First-principles data

formula & symmetry & functional & remark & volume [Å³ per atom] & experiment \\
\hline
NbCoCu4 & F-43m, #216 & HSEsol & - & 12.0 & - \\
MgMnTeO6 & P312, #149 & DFT-LDA & not the ground state & 10.3 & - \\
C20H14N2O8 & P-1, #2 & SevenNet-l3i5+D3(BJ) (machine-learned potential) & - & 9.5 & volume 9.84 Å³/atom (296 K, diffraction) \\
AgCu2AsSe4 & I-42m, #121 & HSE06 hybrid DFT & - & 23.0 & - \\